With Boltzmann equation in r2SCAN+rVV10, we obtain for monoclinic ordered Mg₀.₈Zn₀.₂Se (#4) (temperature: 300) a Tr(κL)/3 at room temperature from DFT (r2SCAN) and the Boltzmann transport equation of 11.51 W m-1 K-1, a smallest eigenvalue of the κL tensor at room temperature (r2SCAN-BTE) of 10.83 W m-1 K-1, a ratio of largest to smallest principal lattice thermal conductivity at room temperature from the phonon Boltzmann equation at the r²SCAN level of 1.14, a r2SCAN BTE mode-averaged phonon linewidth normalized by frequency at room temperature of 0.83 % and a relative coherence contribution to the lattice thermal conductivity at room temperature (BTE, r2SCAN) of 1.71 %.
With Boltzmann equation in r2SCAN, we obtain for tetragonal Y₇In₃N₂ (#139) (temperature: 300) (remark: without scattering by electrons; metallic, and in good metals electrons carry most of the heat; the lattice part leaves out scattering by electrons, so may be too high) a Tr(κL)/3 at room temperature from DFT (r2SCAN) and the Boltzmann transport equation of 5.73 W m-1 K-1, a smallest principal value of the lattice thermal conductivity tensor at room temperature calculated with the r²SCAN functional of 2.26 W m-1 K-1 and a r2SCAN anisotropy ratio (max/min) of the lattice thermal conductivity κL at room temperature of 3.31.
With Boltzmann equation in r2SCAN+rVV10, we obtain for orthorhombic GeSeS (#24) (temperature: 300) a Tr(κL)/3 at room temperature from DFT (r2SCAN) and the Boltzmann transport equation of 4.20 W m-1 K-1, a smallest eigenvalue of the κL tensor at room temperature (r2SCAN-BTE) of 3.43 W m-1 K-1, a ratio of largest to smallest principal lattice thermal conductivity at room temperature from the phonon Boltzmann equation at the r²SCAN level of 1.61, a r2SCAN BTE mode-averaged phonon linewidth normalized by frequency at room temperature of 0.86 % and a relative coherence contribution to the lattice thermal conductivity at room temperature (BTE, r2SCAN) of 1.29 %.
With Boltzmann equation in r2SCAN, we obtain for tetragonal ordered Mg₀.₅Hg₀.₅Te (#122) (temperature: 300) a Tr(κL)/3 at room temperature from DFT (r2SCAN) and the Boltzmann transport equation of 0.79 W m-1 K-1, a smallest eigenvalue of the κL tensor at room temperature (r2SCAN-BTE) of 0.79 W m-1 K-1, a ratio of largest to smallest principal lattice thermal conductivity at room temperature from the phonon Boltzmann equation at the r²SCAN level of 1.01, a r2SCAN BTE mode-averaged phonon linewidth normalized by frequency at room temperature of 4.45 % and a relative coherence contribution to the lattice thermal conductivity at room temperature (BTE, r2SCAN) of 10.43 %.
Calculations on tetragonal Ga₄GeSb₂Se (#82) (temperature: 300) with Boltzmann equation in r2SCAN+rVV10 yield a Tr(κL)/3 at room temperature from DFT (r2SCAN) and the Boltzmann transport equation of 10.55 W m-1 K-1, a smallest eigenvalue of the κL tensor at room temperature (r2SCAN-BTE) of 9.47 W m-1 K-1, a ratio of largest to smallest principal lattice thermal conductivity at room temperature from the phonon Boltzmann equation at the r²SCAN level of 1.17 and an average frequency-normalised phonon broadening at room temperature from r2SCAN including dispersion interactions of 0.9 %.
Calculations on cubic MoZn₃ (#221) (temperature: 300) with Boltzmann equation in r2SCAN (remark: without scattering by electrons; metallic, and in good metals electrons carry most of the heat; the lattice part leaves out scattering by electrons, so may be too high) yield a Tr(κL)/3 at room temperature from DFT (r2SCAN) and the Boltzmann transport equation of 15.78 W m-1 K-1, a smallest eigenvalue of the κL tensor at room temperature (r2SCAN-BTE) of 15.78 W m-1 K-1 and a ratio of largest to smallest principal lattice thermal conductivity at room temperature from the phonon Boltzmann equation at the r²SCAN level of 1.00.
With Boltzmann equation in r2SCAN, we obtain for monoclinic Cu₂SiTe₃ (#9) a Tr(κL)/3 at room temperature from DFT (r2SCAN) and the Boltzmann transport equation of 6.25 W m-1 K-1, a smallest eigenvalue of the κL tensor at room temperature (r2SCAN-BTE) of 6.12 W m-1 K-1, a ratio of largest to smallest principal lattice thermal conductivity at room temperature from the phonon Boltzmann equation at the r²SCAN level of 1.06 and a r2SCAN BTE mode-averaged phonon linewidth normalized by frequency at room temperature of 1.29 %.
Calculations on Sc2InO (P63/mmc) (temperature: 300) with Boltzmann equation in r2SCAN (remark: without scattering by electrons; metallic, and in good metals electrons carry most of the heat; the lattice part leaves out scattering by electrons, so may be too high) yield a Tr(κL)/3 at room temperature from DFT (r2SCAN) and the Boltzmann transport equation of 9.96 W m-1 K-1, a smallest principal value of the lattice thermal conductivity tensor at room temperature calculated with the r²SCAN functional of 7.30 W m-1 K-1 and a ratio of largest to smallest principal lattice thermal conductivity at room temperature from the phonon Boltzmann equation at the r²SCAN level of 1.55.
Calculations on trigonal ordered Ge₀.₅Si₀.₅O₂ (#152) (temperature: 300) with Boltzmann equation in r2SCAN yield a Tr(κL)/3 at room temperature from DFT (r2SCAN) and the Boltzmann transport equation of 6.34 W m-1 K-1, a smallest eigenvalue of the κL tensor at room temperature (r2SCAN-BTE) of 4.77 W m-1 K-1, a ratio of largest to smallest principal lattice thermal conductivity at room temperature from the phonon Boltzmann equation at the r²SCAN level of 1.99, a r2SCAN BTE mode-averaged phonon linewidth normalized by frequency at room temperature of 1.56 % and a relative coherence contribution to the lattice thermal conductivity at room temperature (BTE, r2SCAN) of 5.82 %.
With Boltzmann equation in r2SCAN+rVV10, we obtain for tetragonal Cu₂GaAlTe₄ (#82) (temperature: 300) a Tr(κL)/3 at room temperature from DFT (r2SCAN) and the Boltzmann transport equation of 12.26 W m-1 K-1, a smallest eigenvalue of the κL tensor at room temperature (r2SCAN-BTE) of 12.08 W m-1 K-1, a ratio of largest to smallest principal lattice thermal conductivity at room temperature from the phonon Boltzmann equation at the r²SCAN level of 1.02, a r2SCAN BTE mode-averaged phonon linewidth normalized by frequency at room temperature of 1.00 % and a relative coherence contribution to the lattice thermal conductivity at room temperature (BTE, r2SCAN) of 0.62 %.
With Boltzmann equation in r2SCAN, we obtain for Zr3SnO8 (P2) (temperature: 300) a Tr(κL)/3 at room temperature from DFT (r2SCAN) and the Boltzmann transport equation of 7.56 W m-1 K-1, a smallest principal value of the lattice thermal conductivity tensor at room temperature calculated with the r²SCAN functional of 5.57 W m-1 K-1, a ratio of largest to smallest principal lattice thermal conductivity at room temperature from the phonon Boltzmann equation at the r²SCAN level of 1.63, a r2SCAN BTE mode-averaged phonon linewidth normalized by frequency at room temperature of 1.72 % and a relative coherence contribution to the lattice thermal conductivity at room temperature (BTE, r2SCAN) of 5.69 %.
With Boltzmann equation in r2SCAN+rVV10, we obtain for tetragonal ordered ZnSe₀.₇₅S₀.₂₅ (#121) (temperature: 300) a Tr(κL)/3 at room temperature from DFT (r2SCAN) and the Boltzmann transport equation of 17.51 W m-1 K-1, a smallest eigenvalue of the κL tensor at room temperature (r2SCAN-BTE) of 17.10 W m-1 K-1, a ratio of largest to smallest principal lattice thermal conductivity at room temperature from the phonon Boltzmann equation at the r²SCAN level of 1.07, a r2SCAN BTE mode-averaged phonon linewidth normalized by frequency at room temperature of 1.24 % and a relative coherence contribution to the lattice thermal conductivity at room temperature (BTE, r2SCAN) of 1.14 %.
With Boltzmann equation in r2SCAN, we obtain for orthorhombic ordered Mg₀.₇₅Cd₀.₂₅S (#31) (temperature: 300) a Tr(κL)/3 at room temperature from DFT (r2SCAN) and the Boltzmann transport equation of 8.91 W m-1 K-1, a smallest eigenvalue of the κL tensor at room temperature (r2SCAN-BTE) of 7.94 W m-1 K-1, a ratio of largest to smallest principal lattice thermal conductivity at room temperature from the phonon Boltzmann equation at the r²SCAN level of 1.19, a r2SCAN BTE mode-averaged phonon linewidth normalized by frequency at room temperature of 1.02 % and a relative coherence contribution to the lattice thermal conductivity at room temperature (BTE, r2SCAN) of 2.15 %.
Calculations on Zn6VO4(PO4)3 (P1) (temperature: 300) with Boltzmann equation in r2SCAN yield a Tr(κL)/3 at room temperature from DFT (r2SCAN) and the Boltzmann transport equation of 0.97 W m-1 K-1, a smallest principal value of the lattice thermal conductivity tensor at room temperature calculated with the r²SCAN functional of 0.76 W m-1 K-1, a ratio of largest to smallest principal lattice thermal conductivity at room temperature from the phonon Boltzmann equation at the r²SCAN level of 1.61, a r2SCAN BTE mode-averaged phonon linewidth normalized by frequency at room temperature of 7.55 % and a relative coherence contribution to the lattice thermal conductivity at room temperature (BTE, r2SCAN) of 50.62 %.
Experimentally, GaP (F-43m) has a thermal conductivity of 77 W/(m K) (300 K, handbook value). Calculations on wurtzite gallium phosphide (temperature: 300, grain: 1) with Boltzmann equation in r2SCAN yield a Tr(κL)/3 at room temperature from DFT (r2SCAN) and the Boltzmann transport equation of 108.87 W m-1 K-1, a smallest eigenvalue of the κL tensor at room temperature (r2SCAN-BTE) of 103.81 W m-1 K-1, a ratio of largest to smallest principal lattice thermal conductivity at room temperature from the phonon Boltzmann equation at the r²SCAN level of 1.07, a r2SCAN BTE mode-averaged phonon linewidth normalized by frequency at room temperature of 0.58 %, a relative coherence contribution to the lattice thermal conductivity at room temperature (BTE, r2SCAN) of 0.04 % and a r2SCAN-BTE mean phonon thermal conductivity κph at room temperature with 1 nm grains of 0.784 W m-1 K-1.
With Boltzmann equation in r2SCAN+rVV10, we obtain for tetragonal Cu₃GaTe₄ (#121) (temperature: 300, grain: 20) (remark: without scattering by electrons; metallic, and in good metals electrons carry most of the heat; the lattice part leaves out scattering by electrons, so may be too high) a Tr(κL)/3 at room temperature from DFT (r2SCAN) and the Boltzmann transport equation of 12.58 W m-1 K-1, a smallest eigenvalue of the κL tensor at room temperature (r2SCAN-BTE) of 12.33 W m-1 K-1, a ratio of largest to smallest principal lattice thermal conductivity at room temperature from the phonon Boltzmann equation at the r²SCAN level of 1.03 and an average κ_lat (r2SCAN+vdW, 300 K, grain size 20 nm) of 2.53 W m-1 K-1.
Calculations on AgZn2InTe4 (I-4) (temperature: 300) with Boltzmann equation in r2SCAN yield a Tr(κL)/3 at room temperature from DFT (r2SCAN) and the Boltzmann transport equation of 3.79 W m-1 K-1, a smallest eigenvalue of the κL tensor at room temperature (r2SCAN-BTE) of 3.73 W m-1 K-1, a ratio of largest to smallest principal lattice thermal conductivity at room temperature from the phonon Boltzmann equation at the r²SCAN level of 1.03, a r2SCAN BTE mode-averaged phonon linewidth normalized by frequency at room temperature of 1.64 % and a relative coherence contribution to the lattice thermal conductivity at room temperature (BTE, r2SCAN) of 2.28 %.
With Boltzmann equation in r2SCAN+rVV10, we obtain for orthorhombic HgCd₂S₃ (#36) (temperature: 300) a Tr(κL)/3 at room temperature from DFT (r2SCAN) and the Boltzmann transport equation of 1.24 W m-1 K-1, a smallest eigenvalue of the κL tensor at room temperature (r2SCAN-BTE) of 1.14 W m-1 K-1, a ratio of largest to smallest principal lattice thermal conductivity at room temperature from the phonon Boltzmann equation at the r²SCAN level of 1.26, a r2SCAN BTE mode-averaged phonon linewidth normalized by frequency at room temperature of 2.90 % and a relative coherence contribution to the lattice thermal conductivity at room temperature (BTE, r2SCAN) of 10.00 %.
Calculations on hexagonal Ba₄Nb₂O₉ (#174) (temperature: 300) with Boltzmann equation in r2SCAN yield a Tr(κL)/3 at room temperature from DFT (r2SCAN) and the Boltzmann transport equation of 1.31 W m-1 K-1, a smallest principal value of the lattice thermal conductivity tensor at room temperature calculated with the r²SCAN functional of 1.31 W m-1 K-1, a r2SCAN anisotropy ratio (max/min) of the lattice thermal conductivity κL at room temperature of 1, a mean relative phonon linewidth at room temperature (r2SCAN) of 4.7 % and a relative coherence contribution to the lattice thermal conductivity at room temperature (BTE, r2SCAN) of 31.85 %.
Calculations on TlCu2Se3 (C2/m) (temperature: 300, grain: 20) with Boltzmann equation in r2SCAN yield a Tr(κL)/3 at room temperature from DFT (r2SCAN) and the Boltzmann transport equation of 0.54 W m-1 K-1, a smallest eigenvalue of the κL tensor at room temperature (r2SCAN-BTE) of 0.29 W m-1 K-1, a ratio of largest to smallest principal lattice thermal conductivity at room temperature from the phonon Boltzmann equation at the r²SCAN level of 2.43, a r2SCAN BTE mode-averaged phonon linewidth normalized by frequency at room temperature of 5.70 %, a relative coherence contribution to the lattice thermal conductivity at room temperature (BTE, r2SCAN) of 22.14 % and a r²SCAN κl,avg at room temperature and grain size d = 20 nm of 0.387 W m-1 K-1.
With Boltzmann equation in r2SCAN, we obtain for orthorhombic gadolinium indate (temperature: 300) (remark: without scattering by spins) a Tr(κL)/3 at room temperature from DFT (r2SCAN) and the Boltzmann transport equation of 1.75 W m-1 K-1, a smallest eigenvalue of the κL tensor at room temperature (r2SCAN-BTE) of 1.62 W m-1 K-1 and a ratio of largest to smallest principal lattice thermal conductivity at room temperature from the phonon Boltzmann equation at the r²SCAN level of 1.17.
With Boltzmann equation in r2SCAN+rVV10, we obtain for orthorhombic ordered Mg₀.₅Zn₀.₅S (#33) (temperature: 300) a Tr(κL)/3 at room temperature from DFT (r2SCAN) and the Boltzmann transport equation of 12.70 W m-1 K-1, a smallest eigenvalue of the κL tensor at room temperature (r2SCAN-BTE) of 12.09 W m-1 K-1, a ratio of largest to smallest principal lattice thermal conductivity at room temperature from the phonon Boltzmann equation at the r²SCAN level of 1.11, an average frequency-normalised phonon broadening at room temperature from r2SCAN including dispersion interactions of 1.1 % and an off-diagonal share of the phonon thermal conductivity at room temperature (r2SCAN including dispersion interactions) of 1.53 %.
Calculations on rhombohedral Zn₄TeSe₂S (#160) (temperature: 300) with Boltzmann equation in r2SCAN yield a Tr(κL)/3 at room temperature from DFT (r2SCAN) and the Boltzmann transport equation of 10.05 W m-1 K-1, a smallest eigenvalue of the κL tensor at room temperature (r2SCAN-BTE) of 8.72 W m-1 K-1, a ratio of largest to smallest principal lattice thermal conductivity at room temperature from the phonon Boltzmann equation at the r²SCAN level of 1.23 and a mean relative phonon linewidth at room temperature (r2SCAN) of 1.6 %.
Calculations on orthorhombic ordered Mg₀.₇₅Zn₀.₂₅S (#31) (temperature: 300) with Boltzmann equation in r2SCAN+rVV10 yield a Tr(κL)/3 at room temperature from DFT (r2SCAN) and the Boltzmann transport equation of 13.53 W m-1 K-1, a smallest eigenvalue of the κL tensor at room temperature (r2SCAN-BTE) of 12.15 W m-1 K-1, a ratio of largest to smallest principal lattice thermal conductivity at room temperature from the phonon Boltzmann equation at the r²SCAN level of 1.19, a r2SCAN BTE mode-averaged phonon linewidth normalized by frequency at room temperature of 0.84 % and a relative coherence contribution to the lattice thermal conductivity at room temperature (BTE, r2SCAN) of 1.47 %.